Simulation summary

compound  space group  system  theory  result  expt.
monoclinic zirconium(IV) oxide  -  -  GGA-PBE  ρ 5.675 g/cm3; ⟨dNN⟩ 2.094 Å; a-axis length 5.190 Å; b lattice parameter 5.242 Å; lattice constant c 5.378 Å; lattice angle β of the conventional cell 99.68 deg  density 5.85 g/cm³ (baddeleyite), a = 5.147, b = 5.205, c = 5.319 Å (powder XRD, on the paper's own axes)
Ca4ZnO5  I4/mmm, #139  -  GGA-PBE  ρ 3.774 g/cm3; ⟨dNN⟩ 2.274 Å; a-axis length 3.384 Å; lattice constant c 23.49 Å; average distance from the Ca site to its 6 nearest neighbors 2.392 Å  -
BaAl2HfO6  I-42m, #121  -  r²SCAN  ρ 7.246 g/cm3; ⟨dNN⟩ 2.013 Å; a-axis length 5.313 Å; lattice constant c 7.564 Å; average distance from the Hf site to its 4 nearest neighbors 2.097 Å  -
Al3P2As  Cc, #9  -  GGA-PBE  ρ 2.770 g/cm3; ⟨dNN⟩ 2.401 Å; a-axis length 6.838 Å; b lattice parameter 11.85 Å; lattice constant c 6.837 Å; lattice angle β of the conventional cell 109.4 deg  -
Y2InN3  C2/c  -  GGA-PBEsol  ρ 6.729 g/cm3; ⟨dNN⟩ 2.382 Å; a-axis length 5.835 Å; b lattice parameter 10.18 Å; lattice constant c 5.889 Å; lattice angle β of the conventional cell 109.2 deg  -
Mg3Al  Pm-3m, #221  -  GGA-PBEsol  ρ 2.010 g/cm3; ⟨dNN⟩ 3.078 Å; a-axis length 4.353 Å; average distance from the Al site to its 12 nearest neighbors 3.078 Å  -
Li2NbBiS6  R-3, #148  -  GGA-PBEsol  ρ 4.115 g/cm3; ⟨dNN⟩ 2.449 Å; a-axis length 6.302 Å; lattice constant c 17.88 Å; average distance from the S site to its 3 nearest neighbors 2.513 Å  -
beta-CoGa  -  ε_biax = -3% in the (001) plane  r²SCAN  ρ 9.411 g/cm3; ⟨dNN⟩ 2.456 Å; shortest center-to-vertex distance in the Co coordination polyhedron 2.456 Å; largest Co–ligand distance in the first coordination shell 2.456 Å; (001) out-of-plane strain 4.903 %  -
Sr2ZrTiO6  P4/mmm  P4/mmm order with 67% unlike pairs  GGA-PBEsol  ρ 5.285 g/cm3; ⟨dNN⟩ 2.138 Å  -
rock-salt YSe  Fm-3m  -  r²SCAN  ρ 5.838 g/cm3; ⟨dNN⟩ 2.879 Å; a-axis length 5.759 Å; average distance from the Y site to its 6 nearest neighbors 2.879 Å  a = 5.703 Å (diffraction)
MoZr2N3  P-3m1, #164  -  GGA-PBE  ρ 7.769 g/cm3; ⟨dNN⟩ 2.239 Å; a-axis length 3.218 Å; lattice constant c 7.639 Å; average distance from the Mo site to its 6 nearest neighbors 2.214 Å  -
ZrNiGe2Si2  F222, #22  -  GGA-PBE  ρ 6.115 g/cm3; ⟨dNN⟩ 2.688 Å; a-axis length 5.053 Å; b lattice parameter 8.200 Å; lattice constant c 9.211 Å; average distance from the Zr site to its 10 nearest neighbors 2.780 Å  -
Sr2PbSnO6  Fm-3m, #225  -  GGA-PBE  ρ 6.695 g/cm3; ⟨dNN⟩ 2.247 Å; a-axis length 8.399 Å; average distance from the Pb site to its 6 nearest neighbors 2.145 Å  -
In2GaAl2P5  Cm, #8  -  GGA-PBEsol  ρ 3.799 g/cm3; ⟨dNN⟩ 2.397 Å; a-axis length 13.18 Å; b lattice parameter 3.973 Å; lattice constant c 9.747 Å; lattice angle β of the conventional cell 119.5 deg  -
Sn3SSe2  Immm, #71  -  GGA-PBEsol  ρ 5.939 g/cm3; ⟨dNN⟩ 2.914 Å; a-axis length 4.159 Å; b lattice parameter 5.890 Å; lattice constant c 12.47 Å; average distance from the Sn site to its 6 nearest neighbors 2.942 Å  -
cobalt thiophosphate  C2/m, #12  -  rev-vdW-DF2  ρ 3.567 g/cm3; ⟨dNN⟩ 2.159 Å; a-axis length 5.790 Å; b lattice parameter 9.996 Å; lattice constant c 6.282 Å; lattice angle β of the conventional cell 107.7 deg  a = 5.901 Å (on the paper's own axes)
TiFeCoCu  P4mm, #99  -  GGA-PBE  ρ 7.458 g/cm3; ⟨dNN⟩ 2.516 Å; a-axis length 3.073 Å; lattice constant c 5.333 Å; average distance from the Cu site to its 14 nearest neighbors 2.730 Å  -
TiTaNbC3  P-3m1, #164  P-3m1 ordering, 0% unlike pairs  GGA-PBEsol  ρ 9.309 g/cm3; ⟨dNN⟩ 2.192 Å; a-axis length 3.113 Å; lattice constant c 15.21 Å  -
SnZnS2  P4/mmm, #123  -  GGA-PBE  ρ 5.396 g/cm3; ⟨dNN⟩ 2.882 Å; a-axis length 3.371 Å; lattice constant c 6.721 Å; average distance from the S site to its 14 nearest neighbors 3.111 Å  -
AlGaAs2  Cc, #9  -  GGA-PBEsol  ρ 4.452 g/cm3; ⟨dNN⟩ 2.458 Å; a-axis length 8.019 Å; b lattice parameter 13.89 Å; lattice constant c 7.723 Å; lattice angle β of the conventional cell 121.2 deg  -
LiSn2B4  Amm2, #38  -  rev-vdW-DF2  ρ 4.205 g/cm3; ⟨dNN⟩ 1.930 Å; a-axis length 3.062 Å; b lattice parameter 6.269 Å; lattice constant c 11.84 Å; average distance from the B site to its 2 nearest neighbors 1.570 Å  -
SrO  P4/nmm  -  rev-vdW-DF2  ρ 5.164 g/cm3; ⟨dNN⟩ 2.452 Å; a-axis length 4.429 Å; lattice constant c 3.396 Å; average distance from the Sr site to its 4 nearest neighbors 2.452 Å  SrO (Fm-3m): density 4.9 g/cm³
antiperovskite La3InN  Pm-3m  -  GGA-PBE  ρ 6.679 g/cm3; ⟨dNN⟩ 2.782 Å; a-axis length 5.138 Å; average distance from the La site to its 2 nearest neighbors 2.569 Å  density 6.821 g/cm³ (cubic, calculated from X-ray lattice parameter), a = 5.102 Å (single crystal, single-crystal diffraction)
Pt2PdSi  Pmc2_1, #26  -  GGA-PBEsol  ρ 14.59 g/cm3; ⟨dNN⟩ 2.356 Å; a-axis length 2.804 Å; b lattice parameter 7.755 Å; lattice constant c 5.493 Å; average distance from the Pd site to its 8 nearest neighbors 2.670 Å  -